Simulation summary

Crystal	Symmetry	Case	Theory	Computed band gap E_g [eV]	measured
WPt3	Pmmn	(100) surface, 6.8 Å film	DFT-HSE06	0.0	-
C1 Nb1 V1	C2/m	(0 1 0)-oriented surface, t_film = 7.5 Å	HISS	0.0	-
Cd1 Hg6 Te8 Zn1	Pm	-	DFT-HSE06	0.4	-
ScMnGe	P4/nmm	(001) surface, 13.4 Å film	DFT-r2SCAN	0.0	-
Ag5 Cu4	Fmmm	-	DFT-HSE06	0.0	-
Ge2 La1 Ni1 Ru1	I-4m2	(1 0 0)-oriented surface, t_film = 8.1 Å	DFT-r2SCAN	0.0	-
Al1 Co2 Sb1 Ta2	I-42d	(1 1 0)-oriented surface, t_film = 6.1 Å	r2SCAN+rVV10	0.0	-
lutetium monosilicide (LuSi)	P21/m	-	HISS	0.0	LuSi (Cmcm): band gap = 0 eV (metallic, no gap)
Ge1 Mg2 O8 Si1 Zn2	Cm	-	DFT-r2SCAN	2.8	-
Cu2 S2 Si1 Te2 Zn1	Fmm2	-	M06-SX	1.2	-
tricalcium dinitride (Ca3N2)	C2/m	(1 0 0)-oriented surface, t_film = 4.9 Å	HSE12s	0.6	bulk Ca3N2 (α, anti-bixbyite, Ia-3): band gap = 1.55 eV
C2 Hf3 Sn2 Zr1	P3m1	-	HISS	0.0	-
Ni1 Sc3 Zn2	Cmmm	(1 0 0)-oriented surface, t_film = 11.6 Å	HISS	0.0	-
Rh2 Sn4 Zn1	R-3m	(10-11)-oriented surface, t_film = 3.7 Å	DFT-r2SCAN	0.0	-
dicalcium cuprate (Ca2CuO3)	Immm	-	HSEsol	0.0	band gap = 1.7 eV (electron spectroscopy)
Li3 Ru2 Zn1 Zr6	I4mm	-	DFT (LDA)	0.0	-
SrLaTeSe	R3m	(11-20) surface, 4.4 Å film	DFT-HSE06	0.0	-
Co1 Nb1	P63/mmc	-	DFT-r2SCAN	0.0	-
O6 Os2 Sr1	P-31m	-	HSEsol	0.2	-
LaCoGeN	P4/nmm	-	DFT-r2SCAN	0.0	-
K2NiF4-type SRO214	-	(1 0 0)-oriented surface, t_film = 3.8 Å	DFT-HSE06	0.0	-
zirconium titanate (ZrTiO4)	I41md	-	DFT-HSE06	4.0	ZrTiO4 (alloy, Pbcn): band gap = 3.65 eV (diffuse reflectance at room temperature)
Ru1 V4 W1	-	thin film exposing the (110) face, approx. thickness 8 Å, Os instead of the outermost Ru	DFT-PBEsol	0.0	-
Mn1 Ni4 Pd1	P4mm	-	PBEsol+DMFT	0.0	-
Cu6InSn	P-6m2	(11-20) surface, 8.1 Å film	HISS	0.0	-
Ag8 Mg1 Sn2	C2/m	(1 1 0)-oriented surface, t_film = 7.9 Å	DFT-HSE06	0.0	-
LaFe2AlO6	Imm2	(100) surface, 5.6 Å film	HSE03	1.9	-
Al1 Rh4 Sc2 Tl1	P4/mmm	-	DFT-PBEsol	0.0	-
TiTaB3	Cmcm	(001) surface, 7.7 Å film	r2SCAN+SOC	0.0	-
Nb1 W2	Cmmm	(1 0 0)-oriented surface, t_film = 6.4 Å	DFT-r2SCAN	0.0	-
C4 Hf1 Si1 Ti2	P3m1	(11-20)-oriented surface, t_film = 5.0 Å	DFT-HSE06	1.2	-
Mo1 Nb1 P3 Ta1	Cm	-	AM05	0.0	-